In experiments on InSe (gamma, layered, R3m), the optical gap is 1.9 eV (few layers, 2 layers, photoluminescence). HSE06@PBE predicts that a sheet of InSe (space group R3m) (3 layers) has a theoretical energy band gap of 1.37 eV.

HSE06@PBE gives HfZrPbSiO8 (space group #119) a theoretical energy band gap of 3.87 eV.

WC gives the (11-20) surface of Mn2SbBi (space group P-6m2) (4.2 Å film) a theoretical energy band gap of 0.00 eV.

As measured, Nb2O5 (phase not stated) has a band gap of 3.4 eV (approximate). HSE06@PBE predicts that Nb2O5 (space group #59) has a theoretical energy band gap of 4.08 eV.

optB86b-vdW gives a nanosheet of ordered AlTe0.5Se0.25S0.25 a theoretical energy band gap of 1.42 eV.

HSE06@PBE gives ZrGeO4 (space group #65) a theoretical energy band gap of 3.33 eV.

r²SCAN predicts that KSi3P3 (space group Pnma) has a theoretical energy band gap of 1.24 eV.

HSE06@PBE gives a sheet of SnPtSSe3 (space group Pm) (2 layers) (remark: doubtful: the k-points may have missed a band edge, or a crossing of bands) a theoretical energy band gap of 1.48 eV.

HSEsol predicts that a nanosheet of ordered Sn0.5Ge0.5Se2 (space group #12) (2-layer) has a theoretical energy band gap of 0.68 eV.

Experimentally, SiC (F-43m) has a band gap of 2.39 eV (3C). PBEsol predicts that 3C-SiC (space group F-43m) has a theoretical energy band gap of 1.25 eV.

HSEsol predicts that ordered InSe0.5S0.5 (space group #164) has a theoretical energy band gap of 1.29 eV.

r²SCAN gives a sheet of RhAsI (space group P3m1) (1 layer) a theoretical energy band gap of 0.00 eV.

HSE06+D3(BJ)-ATM gives InGaAl10As12 (space group #38) a theoretical energy band gap of 2.02 eV.

GLLB-SC gives a sheet of SnPtSe4 a theoretical energy band gap of 1.48 eV.

PBE0@PBE predicts that ordered Ga0.5Al0.5As (space group #26) has a theoretical energy band gap of 2.48 eV.

r²SCAN gives ordered In0.5Al0.25Ga0.25P0.5As0.5 (space group #42) a theoretical energy band gap of 1.18 eV.

PBEsol gives a Ge2SiC(11-20) slab (space group #156) (7.2 Å thick film) a theoretical energy band gap of 0.17 eV.

When Cd0.5Zn0.5S0.5Se0.5 (wurtzite, P63mc) is measured, the band gap is 2.43 eV (film, 300 K, optical transmission). HSE06@PBE predicts that ordered Cd0.5Zn0.5S0.5Se0.5 (space group #156) has a theoretical energy band gap of 2.00 eV.

HSE06@PBE gives an InGa5N6(10-10) slab (space group #157) (9.7 Å thick film) a theoretical energy band gap of 2.64 eV.

When bulk Te (P3221) is measured, the band gap is 0.33 eV (single crystal, 10 K, absorption edge fitted with exciton theory). r²SCAN predicts that a trigonal Te(0001) slab (space group #154) (4.0 Å thick film) has a theoretical energy band gap of 0.00 eV.

PBEsol gives WHfTiVO8 (space group P2) a theoretical energy band gap of 0.00 eV.

As measured, bulk MgCu2O3 (Pmmn) has a band gap of 1.0 eV. PBE predicts that the (010) surface of MgCu2O3 (space group Pmmn) (9.5 Å film) has a theoretical energy band gap of 0.00 eV.

In the lab, bulk RbF (rock salt, Fm-3m) shows a band gap of 10.3 eV (mostly low-temperature values). PBEsol+D3(BJ) predicts that a rock-salt RbF(001) slab (space group #225) (8.4 Å thick film) (remark: doubtful) has a theoretical energy band gap of 5.66 eV.

r2SCAN+D3(BJ) gives InAl5N6 (space group #8) a theoretical energy band gap of 3.02 eV.